Calculated properties

Calculations on C<sub>10</sub>H<sub>15</sub>N<sub>3</sub>O<sub>8</sub> (space group P1, no. 1) (at 4 GPa) with r²SCAN+D3(BJ) yield a volume of 7.3 Å³/atom. As measured, C10H15N3O8 (P1) at ambient pressure has a volume of 8.78 Å³/atom (291 K, diffraction).
With GFN1-xTB (tight binding), we obtain for Ti<sub>3</sub>NbC<sub>2</sub>N<sub>2</sub> (space group R-3m, no. 166) a volume of 9.1 Å³/atom.
With DFT-r2SCAN, we obtain for β1-trinickel silicide ((110)-plane biaxial strain: -1%) a volume of 10.3 Å³/atom.
Calculations on Pd<sub>5</sub>Ag<sub>2</sub>As (space group I4/mmm, no. 139) with MACE-MPA-0 (machine-learned potential) (remark: doubtful: it relaxed to a cell whose proportions differ from the given one's by over 8%) yield a volume of 16.0 Å³/atom.
Calculations on Au3In2 (space group P-3m1) with DFT-r2SCAN yield a volume of 21.3 Å³/atom.
Calculations on Ag2Cd2InGa (space group Pm) (+1.2% biaxial strain in the (001) plane) with DFT-r2SCAN yield a volume of 20.3 Å³/atom.
Calculations on CClF<sub>3</sub> (CFC-13) (space group Cmc2<sub>1</sub>, no. 36) (at 3 GPa) with rVV10 yield a volume of 13.0 Å³/atom.
With DFT-PBEsol, we obtain for TiNbW2Al12 (space group Pmmm) (+1.5% uniaxial strain along [100]) a volume of 15.2 Å³/atom.
Calculations on PdTe2 (space group Pa-3) with DFT-r2SCAN yield a volume of 24.7 Å³/atom. Measurements on PdTe2 (P-3m1) find a volume of 23.90 Å³/atom (113 K, diffraction).
Calculations on KCN (potassium cyanide) (space group R3m, no. 160) (at 10 GPa) with DFT (LDA) yield a volume of 13.7 Å³/atom.
Calculations on Co5NiCu (space group I4mm) with EAM (force field) yield a volume of 11.2 Å³/atom.
With rVV10, we obtain for Ti<sub>2</sub>ZrMoSe<sub>8</sub> (space group C2/m, no. 12) a volume of 23.1 Å³/atom.